Calculations on a sheet of In2GaAlSe6 (+1.5% biaxial strain in its plane) with HSE06 yield an ionization potential of 6.02 eV.

Calculations on TaSiC$_{2}$ [P3m1] with PET-MAD-S 1.6 (machine-learned potential) yield an elastic constant C44 of 86.68 GPa, a Poisson's ratio (Hill average) of 0.272, a longitudinal speed of sound in a polycrystal of 6.730 km/s, a transverse speed of sound in a polycrystal of 3.766 km/s and an elastic Debye temperature of 541.6 K.

With LAK, we obtain for ordered Mg$_{0.5}$Zn$_{0.5}$Se [Cm] ((100)-plane biaxial strain: -0.8%) a hole mass (harmonic mean over directions) of 0.503 m_e.

Calculations on a 2D sheet of HfTiS$_{2}$Se$_{2}$ with PBE (remark: doubtful) yield a density of states within about 0.2 eV of the Fermi level of 0.117 states/eV per atom.

Calculations on hcp iron [P6$_{3}$/mmc] with r2SCAN+rVV10 yield a volume of 9.8 Å³/atom. When Fe (Im-3m) is measured, the volume is 11.84 Å³/atom (diffraction).

Calculations on TiV$_{2}$NbSi$_{8}$ [Pmm2] with LAK yield a calculated band gap of 0.00 eV.

With PET-OMat-S (machine-learned potential), we obtain for rock-salt germanium telluride a longitudinal speed of sound in a polycrystal of 3.473 km/s, a transverse speed of sound in a polycrystal of 2.165 km/s and an elastic Debye temperature of 236.8 K. Experiment gives GeTe (R3m) a longitudinal speed of sound of 2.98 km/s (polycrystal, 300 K, resonant ultrasound). Experiment gives GeTe (rhombohedral, R3m) a transverse speed of sound of 1.959 km/s (ceramic, 300 K, ultrasonic flaw detector). Experiment gives GeTe (trigonal, distorted NaCl, R3m) a Debye temperature of 205 K (calorimetric, three-dimensional Debye fit, 50 K to room temperature).

Calculations on Janus SnSSe [P3m1] with PBE+D3(BJ) yield an elastic constant C44 of 11.27 GPa.

With revPBE, we obtain for CuPt-ordered GaAlAs2 [R3m] (+3.6% biaxial strain in the (0001) plane) (remark: doubtful: the gap is so narrow that the bands may be crossed or inverted) a calculated band gap of 0.10 eV.

Calculations on Li2ZrWO6 [R3] (-1.5% biaxial strain in the (0001) plane) with PBEsol yield a strain normal to the (0001) plane of 0.997 %.

With HSE06@PBE, we obtain for CsRbPdIBr5 [Imm2] (+1.5% shear deformation between [010] and [100]) a calculated smallest direct gap of 1.168 eV.

Calculations on Cd2ZnS2Se [Imm2] (-1.6% biaxial strain in the (010) plane) with PBE yield a volume of 24.7 Å³/atom.